Benchmark for huntite-type GdAl3(BO3)4

Highest zone-center phonon (calculated without LO-TO splitting): calculated: r²SCAN 1354 cm⁻¹ | expt.: 1352 cm⁻¹ (powder, IR absorption in KBr)
Lattice constant a: calculated: PBE+U 9.385 Å | expt.: 9.301 Å (diffraction)
Lattice constant c: calculated: PBE+U 7.342 Å | expt.: 7.257 Å (diffraction); 7.257 Å